Pb4CdTeSe4 (space group I4/m) by PET-OMAD-S (machine-learned potential) => lowest optical phonon at the zone centre (negative if imaginary) 28.36 cm⁻¹
Ba2 La1 Nb1 O6 (space group I4/m), -1.6% uniaxial strain along [100] by HSE06 hybrid DFT => calculated band gap 4.59 eV
Cu1 Mo5 (space group P4/mmm) by DFT (PBEsol) => resistivity times mean free path, ρλ (along c) 7.393 10⁻¹⁶ Ω m²
As2 K3 Na2 Rb1 (space group P3m1), -2% uniaxial strain along [11-20] by HSE06 hybrid DFT => lattice constant a 5.359 Å, lattice constant c 10.86 Å, density 2.482 g/cm³, mean distance to the nearest neighbour 3.279 Å, shortest distance from As to its first shell of neighbours 3.045 Å, longest distance from As to its first shell of neighbours 3.131 Å
Al1 Li1 Mo1 Os1 (space group F4̄3m), +2.4% biaxial strain in the (001) plane, other dimensions held by PET-OMat-S (machine-learned potential) => lowest optical phonon at the zone centre (negative if imaginary) 154.8 cm⁻¹
Ga1 Hf1 Sc1 Zn1 (space group F4̄3m) by HSE06 hybrid DFT => calculated band gap 0.00 eV
Rb2TeO2F4 (space group I4/m), -2.4% uniaxial strain along [001], other dimensions held by MS-PBEl => energy relative to the unstrained cell 1.412 meV/atom, uniaxial stress, positive in tension -0.486 GPa
HfNbSiN (space group R3m) by GAM (remark: doubtful: it relaxed to a cell whose proportions differ from the given one's by over 8%) => energy of formation -0.48 eV/atom
L21 FeCo₂Ge by HSE06 hybrid DFT => net moment 1.50 μB/atom; vs lab value: saturation moment per atom = 1.427 μB (polycrystal, 1.8 K, VSM)
Cd4 O3 Se1 (space group Cm) by HSE06 hybrid DFT => calculated band gap 0.57 eV
Al2 As5 B2 Ga1 (space group R3m) by r2SCAN meta-GGA => energy of formation -0.16 eV/atom
Al2 Co2 La1 Pt1 (space group Cccm) by r2SCAN meta-GGA (remark: doubtful: the cell and its end members may not have kept one structure) => energy of mixing from LaPt3Al2 and LaCo3Al2 in the P6/mmm structure -2.888 meV/atom